[DFT (r2SCAN)] Y-Fe-Ni-Bi compound Y8FeNi7Bi8 (F-43m, #216): bulk modulus K = 85 GPa
[RPBE] ordered In0.75Ga0.25Sb(100) slab (P-43m, #215) (remark: on (100), C next to In, O to In and Sb): RPBE activation energy for CO2 dissociation from the gas phase = 1.882 eV, transition-state energy E_TS for dissociative adsorption of CO2 with the RPBE functional = 1.88 eV
[DFT (r2SCAN)] Ra12CaAu7 (R-3), (11-20) surface: surface energy per unit area = 0.33 J/m2
[DFT-LDA] MgIn2S4 (Imma): hydrogenic donor ionization energy E_D = 10.3 meV, donor Bohr radius = 51.7 Å, effective static dielectric constant seen by a point charge = 13.5
[r2SCAN, against HSE06's band edges] monoclinic ZrO2, Pd_Zr center: deepest defect energy level (above the VBM or below the CBM, whichever is closer) = 2.51 eV
[DFT (r2SCAN)] Zr3GeO8 (P-43m, #215): cell volume per atom = 10.8 Å3/atom; vs experiment: Zr3GeO8 (I-42m): volume = 10.91 Å³/atom (diffraction)
[derived from HSE06, and from the study of doping limits (r2SCAN, against HSE06's band edges)] CdCN2 (R-3m): doping-limit window width = 2.06 eV
[hybrid DFT (HSE06)] Al8SnO14 (aluminum tin oxide) (Pmc21, #26): calculated lowest direct bandgap = 2.76 eV
[vdW-DF-cx] 1T-SnSe2: magnetic moment per atom = 0.00 μB/atom
[DFT (r2SCAN)] Ruddlesden-Popper Sr3Fe2O6(001) slab: E_ad (intact H2, r2SCAN) = -0.08 eV
[r2SCAN+rVV10] Zn2P2S6 (R-3, #148): density = 3.25 g/cm^3, E_compound − E_competing phases = -3 meV per atom, atomization energy per atom = 3.42 eV/atom; vs experiment: Zn2P2S6 (monoclinic, C2/m): density = 3.18 g/cm³
[RPA, on RPBE's structures] Pr-Ni-Au compound Pr2Ni2Au (Cmmm, #65), (010) facet: RPA adsorption energy of CO = -1.54 eV
[r2SCAN+U] BaSr11Co6Si12O42 (P1, #1): density = 4.06 g/cm^3, E_compound − E_competing phases = 1 meV per atom
[DFT (r2SCAN)] Tb(SO3)F (P21/m), (001) surface: surface energy per unit area = 0.71 J/m2
[RPBE] Mg-Ni-Ga compound Mg3Ni2Ga (Fd-3m, #227), (111) facet: DFT (RPBE) adsorption energy for H* = -0.36 eV
[r2SCAN+rVV10] 1T-ZrSe2: magnetic moment per atom = 0.00 μB/atom
[DFT (r2SCAN)] Ag6TcF12 (silver technetium fluoride) (R-3, #148): cell volume per atom = 15.0 Å3/atom
[DFT (r2SCAN)] LaSbO (C2/m, #12): magnetic moment per atom = 0.00 μB/atom
[DFT (r2SCAN)] Ca6TaO8 (Fm-3m), (100) surface: surface energy per unit area = 0.66 J/m2
[r2SCAN+U] Li4Mo3O8 (lithium molybdenum oxide) (C2, #5): cell volume per atom = 10.8 Å3/atom
[DFT (r2SCAN)] V48N30F (R-3, #148), no spin: cell volume per atom = 9.8 Å3/atom
[r2SCAN+rVV10] Zr-Cu-Ga compound Zr2CuGa3 (Cm, #8): cell volume per atom = 16.6 Å3/atom
[DFT (r2SCAN)] Fe-Ir compound Fe3Ir4 (I4/mmm, #139), (105) facet: surface energy per unit area = 2.38 J/m2
[r2SCAN+rVV10] CaSnSe2 (calcium tin selenide) (I41/amd, #141), neutral V_Se center: change in net magnetic moment per vacancy = 0.00 Bohr magnetons
[DFT (r2SCAN)] HfAl4C4 (P-3m1): minimum anti-site pair energy = 2.83 eV
[DFT (r2SCAN)] FeSc17Ir6O36 (iron scandium iridium oxide) (P1, #1): cell volume per atom = 11.7 Å3/atom
[r2SCAN+rVV10] CaZnOS (P63mc, #186): calculated energy band gap = 3.39 eV; vs experiment: band gap = 4.27 eV (powder, diffuse reflectance)
[DFT (PBEsol)] ZnGaAsS (R3m, #160): bulk modulus K = 72 GPa
[DFT (r2SCAN)] Tb3Si2S8I(110) slab (C2/c, #15): surface energy per unit area = 0.39 J/m2
[DFT (r2SCAN)] Tb2SnTe (terbium tin telluride) (I41/amd, #141): cell volume per atom = 30.1 Å3/atom
[DFT (r2SCAN)] ordered MgGe0.5Si0.5N2 (I-4, #82): self-trapped hole level depth = 0.83 eV, stabilisation energy of the self-trapped hole relative to the delocalised hole = 0.22 eV
[hybrid DFT (HSE06)] ordered Mg0.2Cd0.4Zn0.4S (I-4m2, #119): calculated energy band gap = 2.76 eV